Calculated properties

Formula; Space group; System; lab value; Theory; Remark; Result
Cu2As2O7; #12; +1.6% uniaxial strain along [001]; -; DFT (PBEsol); -; "density of states within about 0.4 eV of the Fermi energy 0.233 states/eV per atom; spin polarisation of the electronic states near the Fermi level 3.55 %; largest on-site spin moment 0.556 μB; E_strain 0.465 meV per atom; stress along the uniaxial loading direction (positive for tension) 0.967 GPa"
C10H6Se2; P-1; +1% biaxial strain in the (001) plane; -; HSE06+D3; -; computed minimum direct energy gap 3.241 eV
HgAgSI; #51; +2.4% biaxial strain in the (001) plane; -; r2SCAN meta-GGA; -; computed minimum direct energy gap 1.751 eV
Al3Co5; #156; on the lattice of Cu5Al3; -; EAM (force field); -; "elastic stiffness constant C44 36.44 GPa; Poisson's ratio (Voigt–Reuss–Hill average) 0.323; longitudinal sound velocity v_l (polycrystalline) 4.977 km/s; isotropic aggregate V_S 2.546 km/s; θ_D from the mean sound velocity 354.3 K"
CaLi2Ga; Fm-3m; -; -; DFT (PBEsol); -; "isotropic aggregate V_S 2.338 km/s; θ_D from the mean sound velocity 289.8 K; elastic stiffness constant C11 57.34 GPa; elastic stiffness constant C12 21.14 GPa; elastic stiffness constant C13 16.31 GPa; elastic stiffness constant C33 61.46 GPa"
CeFeGe2; Cmcm; -; -; MGGAC; doubtful: the average over energy may be far from the value at the Fermi level itself, and can even change the other way; density of states within about 0.2 eV of the Fermi energy 1.239 states/eV per atom
Lu2MgS3; #164; -; -; r2SCAN meta-GGA; -; formation enthalpy -1.94 eV atom⁻¹
CuC4N6; #136; -; -; DFT (PBEsol); doubtful; "lattice parameter along the a axis 6.984 Å; avg. NN distance at the Cu site (6 neighbors) 2.146 Å"
Ge3Pb6C; #160; -; -; PET-OMAD-S (machine-learned potential); -; bulk modulus B_0 39 GPa
Mn2Pd4InBi; R-3m; -; -; MACE-MPA-0 (machine-learned potential); -; lowest optical-branch frequency at the BZ center (negative for an imaginary mode) 47.49 1/cm
La2SbTe; Fd-3m; -; -; DFT (PBEsol); -; formation enthalpy -1.46 eV atom⁻¹
CsLiAg4Bi2; P3m1; -; -; HSEsol; -; computed band gap E_g 0.00 eV
NiLaGeN; #129; -; -; r2SCAN meta-GGA; -; "lattice parameter along the a axis 3.849 Å; c lattice constant 8.645 Å; D_calc 7.371 g/cc; mean nearest-neighbour (NN) spacing 2.150 Å"
AlCdAgTe3; #8; +1.6% biaxial strain in the (001) plane, other dimensions held; -; evGW@r2SCAN; -; computed minimum direct energy gap 1.540 eV
ZnPd2Y; #194; -; -; r2SCAN meta-GGA; -; computed band gap E_g 0.00 eV
MoP; P63/mmc; +2% biaxial strain in the (0001) plane; -; r2SCAN meta-GGA; -; lattice strain Δd/d_0 of the (0001) planes -1.234 %
Sn6Ge5Si5; P3m1; -; -; r2SCAN meta-GGA; -; mean atomic volume 26.2 Å3/atom
Ga3Ir2RuSc3; #189; -; -; PBEsol+DMFT; -; "long-time d-shell moment in the paramagnet (maximum over sites) 0.074 μB; largest instantaneous d-shell magnetic moment 1.461 μB; ratio of the quasiparticle effective mass to the band mass 1.022"
ZnAl2O4 spinel; Fd-3m; -; -; DFT-LDA; doubtful; harmonic mean of the directional hole effective masses 0.913 m₀
NiSi2; C2/m; -; -; DFT (PBEsol); -; computed band gap E_g 0.00 eV
Ti2LaNaO6; #123; -; -; DFT (PBEsol); doubtful; electron band mass 0.60 m₀
GaLiSe2; #49; Pccm order with 50% unlike pairs; GaLiSe2 (Pna21): band gap = 3.66 eV (at 80 K, from the optical absorption edge, on a single crystal); HSE06+D3(BJ); -; computed band gap E_g 2.54 eV
GeSi12C; #160; +1% biaxial strain in the (0001) plane; -; MACE-MPA-0 (machine-learned potential); -; mean atomic volume 19.6 Å3/atom
SnLa4PTe2; #10; -; -; DFT (PBEsol); -; "lattice parameter along the a axis 7.717 Å; b-axis lattice constant 4.448 Å; c lattice constant 7.803 Å; D_calc 6.308 g/cc; mean nearest-neighbour (NN) spacing 3.097 Å; lattice parameter β (conventional cell) 109.3 °"
GaInCu2Se4; #82; -; -; GW (G₀W₀@r2SCAN); -; computed band gap E_g 1.99 eV
TiWSi3C5; #156; -; -; PET-OMat-S (machine-learned potential); -; "shear modulus (VRH average) 82.69 GPa; E_Hill 216.4 GPa; elastic stiffness constant C11 319.5 GPa; elastic stiffness constant C12 97.03 GPa; elastic stiffness constant C13 120.6 GPa; elastic stiffness constant C33 389.1 GPa"
IrZrAs; #131; -; -; r2SCAN+SOC; -; mean atomic volume 19.6 Å3/atom
Ga2IrBa; #194; -; -; WC; doubtful: it includes the strain energy of another functional's geometry; relative total energy (Cmcm phase taken as zero) 20.24 meV per atom
W5As4; #87; -; -; PET-OMAD-S (machine-learned potential); -; formation enthalpy -0.03 eV atom⁻¹
Pd4Mn2SiGe; #38; spins alternating (100) planes; -; DFT (PBEsol); -; mean atomic volume 14.4 Å3/atom
Al5Cu6Nb; #65; -; -; PET-MAD-S 1.6 (machine-learned potential); doubtful: it relaxed to a cell whose proportions differ from the given one's by over 8%; "shear modulus (VRH average) 38.52 GPa; E_Hill 104.3 GPa; Poisson's ratio (Voigt–Reuss–Hill average) 0.353; longitudinal sound velocity v_l (polycrystalline) 5.196 km/s; isotropic aggregate V_S 2.475 km/s; θ_D from the mean sound velocity 348.9 K"
ZnPr2Si; #123; -; -; HSE06 hybrid DFT; -; mean atomic volume 24.3 Å3/atom